{"formula": "Sc2Se2Te", "case": "sheet", "xc": "DFT-LDA", "remark": "doubtful", "ionization potential [eV]": 5.6}
{"formula": "LuGaO3", "sg": "C2/m", "xc": "RPBE", "remark": "doubtful: it includes the strain energy of another functional's geometry", "formation energy from the elements [eV per atom]": -2.6}
{"formula": "Cu", "sg": "Fm-3m", "measured": "shear modulus = 45 GPa (fcc), Young's modulus = 120 GPa (hard drawn), C11 = 176.2 GPa (fcc), C12 = 121.4 GPa (cubic, single crystal, 298 K)", "xc": "DFT (PBEsol)", "DOS within ~0.2 eV of E_F [states/eV per atom]": 0.297, "mean magnitude of the group velocity on the Fermi surface [10⁵ m/s]": 10.96, "Hill shear modulus [GPa]": 58.55, "Young's modulus E in the Hill approximation [GPa]": 157.0, "elastic tensor component C11 [GPa]": 204.3, "elastic tensor component C12 [GPa]": 144.5}
{"formula": "AgMgAuSn", "sg": "F-43m", "case": "at 3 GPa", "xc": "r2SCAN meta-GGA", "average volume per atom [Å³ per atom]": 19}
{"formula": "WMo3", "sg": "Cmmm", "case": "-1.5% uniaxial strain along [010]", "xc": "EAM (force field)", "energy difference ΔE with respect to the unstrained lattice [meV per atom]": 3.739, "uniaxial stress (+ tensile, − compressive) [GPa]": -5.055}
{"formula": "Ba2CaSn3O9", "sg": "P4/mmm", "case": "on the lattice of Ba2CaTi3O9", "xc": "DFT (PBE)", "average nearest-neighbor distance [angstrom]": 2.146, "mean bond length between the Sn site and its 6 nearest neighbours [angstrom]": 1.993}
{"formula": "B20 cobalt monosilicide", "sg": "P2_13", "measured": "highest zone-centre phonon = 423.4 cm⁻¹ (B20 cubic, single crystal, 40 K, inelastic neutron scattering)", "xc": "DFT (PBEsol)", "remark": "without LO-TO splitting", "highest-frequency Γ mode without LO–TO splitting [cm^-1]": 451}
{"formula": "α-HGaO2", "xc": "DFT (PBE)", "Debye temperature from elastic wave velocities [K]": 614.9}
{"formula": "Ba2ZrTiO6", "sg": "Amm2", "measured": "Ba2ZrTiO6 (alloy, Pm-3m): band gap = 3.3 eV (diffuse reflectance)", "xc": "DFT (PBEsol)", "calculated band gap E_g [eV]": 2.8}
{"formula": "MgPbS2", "sg": "Pmmn", "xc": "PET-MAD-S 1.6 (machine-learned potential)", "formation energy from the elements [eV per atom]": -1.1}
{"formula": "Lu2VCrO6", "sg": "P4/mmm", "xc": "DFT (PBE)", "formation energy from the elements [eV per atom]": -2.5}
{"formula": "Mo3VSe4Te4", "sg": "Cm", "case": "-0.5% uniaxial strain along [100]", "xc": "vdW-DF-C09", "DOS within ~0.4 eV of E_F [states/eV per atom]": 0.439}
{"formula": "LuIn3", "sg": "Pm-3m", "case": "on the lattice of LaIn3", "xc": "DFT (PBEsol)", "Hill shear modulus [GPa]": 15.74, "Young's modulus E in the Hill approximation [GPa]": 40.98, "elastic tensor component C11 [GPa]": 55.37, "elastic tensor component C12 [GPa]": 23.99, "elastic tensor component C44 [GPa]": 15.78, "Hill-averaged Poisson ratio": 0.302}
{"formula": "SiO2", "sg": "P1", "case": "-3.6% biaxial strain in the (001) plane, other dimensions held", "measured": "unstrained SiO2 (quartz, P3121): band gap = 9.0 eV (approximate)", "xc": "PBE0@PBE", "calculated band gap E_g [eV]": 8.4}
{"formula": "Ge5HfN8", "sg": "I-4", "xc": "HSE06@PBE", "calculated lowest direct bandgap [eV]": 2.763}
{"formula": "Cd4SnSiO8", "sg": "I-4", "case": "+0.75% uniaxial strain along [001]", "xc": "PET-MAD-S 1.6 (machine-learned potential)", "average volume per atom [Å³ per atom]": 15}